Computed values

Task: estimate the PBEsol, for the best-conducting or the mean polarisation result for tetragonal lead lutetium manganese telluride PbLuMn2Te8 (space group P4mm) (wavelength: 633, thickness: 10) (remark: above a zero of ε1 at 1.97 eV that is too damped to count).
Answer: first plasmon energy Ep (best-conducting or mean polarisation) 15.44 eV

Task: estimate the PBEsol with the gap of HSE06, with independent particles result for tetragonal titanium platinum aluminum antimonide Ti2Pt2AlSb (space group I-42d) (gap: HSE06, wavelength: 365, period: 100, width: 30, height: 150).
Answer: index of refraction of the film at 365 nm 2.96 and k (film, λ = 365 nm) 2.95

Task: estimate the a symmetry test for piezoelectricity result for LiVO3 (space group Pbcn).
Answer: highest thin-film figure of merit for energy harvesting (e31,f²/ε) 0.0 GPa, hydrostatic piezoelectric charge coefficient 0.0 pC/N, highest piezoelectric charge constant in shear 0.0 pC/N and max. thickness-shear k² 0.0 %

As measured, BeTe (F-43m) has a band gap of 2.8 eV.
Q: What does evGW0 give for cubic BeTe (beryllium telluride) (space group F-43m)?
A: The computed electronic band gap is 3.34 eV.

Q: What does DFT-r2SCAN give for Zr6Al2N (space group Fm-3m)?
A: The crystal density is 5.86 g/cm³, the energy relative to the most stable decomposition products is 107 meV/atom, the atomization energy per atom is 5.76 eV atom⁻¹ and the D(EF) is 0.89 per eV per atom.

Q: What does r2SCANh give for Ca4GeN4 (space group I-4)?
A: The computed electronic band gap is 1.08 eV.

Q: What does DFT-r2SCAN give for Sc2Se3 (space group R-3m)?
A: The E_f is -1.90 eV atom⁻¹.

Q: What does phonons alone in r2SCAN, at 300 K give for trigonal TaNbMo2C2N2 (space group P3m1)?
A: The electron mean free path at room temperature is 6.5 nm.

Q: What does DFT-HSE06 give for K7Mg7H8F13 (space group P-4m2) (carriers: holes) (remark: or more)?
A: The largest principal hole effective mass (HSE06) is 50 m_e.

Task: estimate the DFT-r2SCAN result for LiZrRhSn (space group F-43m).
Answer: high-frequency dielectric constant ε∞ (r2SCAN) 16.77

Task: estimate the DFT-r2SCAN result for Pa2BeB10 (space group Cmmm).
Answer: E_f -0.53 eV atom⁻¹

Task: estimate the r2SCAN+rVV10 result for monoclinic Cs(OF2)(PF6) (space group P21/m).
Answer: net spin moment 0.00 Bohr magnetons per atom

Q: What does r2SCAN+U give for trigonal nickel tantalum oxide Ni4Ta2O9 (space group P-3c1)?
A: The crystal density is 7.73 g/cm³ and the energy relative to the most stable decomposition products is 17 meV/atom.

Q: What does Boltzmann equation in r2SCAN+rVV10 give for orthorhombic ScSbTe3 (space group Pnma)?
A: The relative coherence contribution to the lattice thermal conductivity at room temperature (BTE, r2SCAN) is 6.32 %, the highest-to-lowest directional ratio of lattice thermal conductivity κl at room temperature obtained by solving the BTE with r2SCAN force constants is 4.92, the minimum over directions of the lattice thermal conductivity κl at room temperature from r2SCAN Boltzmann transport is 0.44 W m-1 K-1, the ⟨Γ/ω⟩ (phonon BTE, r2SCAN, 300 K) is 2.09 % and the lattice thermal conductivity (κxx + κyy + κzz)/3 at room temperature (r2SCAN, BTE) is 1.13 W m-1 K-1.

Task: estimate the DFT-r2SCAN result for LaLuWB6 (space group Pbam).
Answer: bulk modulus B 201 GPa

Task: estimate the DFT-r2SCAN result for chalcopyrite In0.5Ga0.5Sb.
Answer: crystal density 5.57 g/cm³, energy relative to the most stable decomposition products 7 meV/atom and atomization energy per atom 2.81 eV atom⁻¹

Task: estimate the DFT-r2SCAN result for HgCdIn4Se8 (space group F-43m).
Answer: shear modulus G 18 GPa and elastic modulus 49 GPa

Task: estimate the DFT-r2SCAN result for a (0001) slab of hexagonal Sr3C6F5 (space group P-6m2).
Answer: surface energy γ 0.46 J m-2

Task: estimate the DFT-r2SCAN result for Na4Au2O (space group I4/mmm).
Answer: E_f -0.68 eV atom⁻¹

Task: estimate the DFT-r2SCAN result for orthorhombic YSbSe3 (space group Cmc21).
Answer: net spin moment 0.00 Bohr magnetons per atom

Task: estimate the DFT-r2SCAN result for Ti4TaN5 (space group C2/m).
Answer: shear modulus G 191 GPa and elastic modulus 474 GPa

Q: What does r2SCAN+rVV10 give for trigonal thallium hafnium fluoride Tl2HfF6 (space group P-3m1)?
A: The E_f is -3.18 eV atom⁻¹.

Task: estimate the DFT-r2SCAN result for tetragonal barium ruthenium boride BaRu2B2 (space group I4/mmm).
Answer: shear modulus G 38 GPa and elastic modulus 100 GPa

Task: estimate the DFT-r2SCAN result for rhombohedral cesium bismuth vanadium oxide Cs3Bi2V3O12 (space group R3c).
Answer: crystal density 4.61 g/cm³, energy relative to the most stable decomposition products 28 meV/atom and atomization energy per atom 4.96 eV atom⁻¹

Q: What does r2SCAN+rVV10 give for orthorhombic cadmium zinc beryllium telluride Cd2ZnBe7Te10 (space group Pmm2) (temperature: 300)?
A: The κph ∥ c (300 K, BTE, r2SCAN) is 3.27 W m-1 K-1.

Q: What does r2SCAN+rVV10 give for trigonal POF3 (phosphorus oxyfluoride) (space group P-3m1)?
A: The net spin moment is 0.00 Bohr magnetons per atom.

Q: What does r2SCAN+rVV10 give for K2NaSbSe2S2 (space group Fmm2)?
A: The max. thickness-shear k² is 60.0 %.

Task: estimate the DFT-PBEsol result for Y3AlSi5 (space group P-62m).
Answer: computed electronic band gap 0.00 eV

When Cs2SnCl6 (Fm-3m) is measured, the optical gap is 3.97 eV (cubic vacancy-ordered double perovskite, powder, UV-visible reflectance/absorption).
Q: What does G0W0 with spin-orbit coupling give for vacancy-ordered double perovskite cesium tin(IV) chloride?
A: The computed electronic band gap is 5.62 eV.

Q: What does HSEsol give for monoclinic Ba2Y2ZrTiN6 (space group C2)?
A: The static dielectric constant is 28.8.

Task: estimate the DFT-r2SCAN result for AgAl3 (space group Pm-3m).
Answer: computed electronic band gap 0.00 eV

Task: estimate the DFT-PBEsol result for tetragonal GeSeS (space group I-42d).
Answer: volume 50.2 Å³ per atom